[MACE-MPA-0 (machine-learned potential)] Ca4PCl5 [C2/m], -1% uniaxial strain along [100]: atomic volume = 28.6 Å³ per atom
[DFT-HSE06] Na2TlPSe4 [I-42m], pressure: 2 GPa: calculated energy gap = 2.72 eV
[DFT (LDA)] In2ZrBr6 [P-3m1]: directional harmonic mean hole mass ⟨1/m_h*⟩⁻¹ = 0.702 m0
[DFT-r2SCAN] ilmenite NiTiO3, uniaxial [1-100] strain of +3% (remark: not the ground state): atomic volume = 10.1 Å³ per atom [lab value: unstrained NiTiO3 (R-3): volume 10.08 Å³/atom (diffraction)]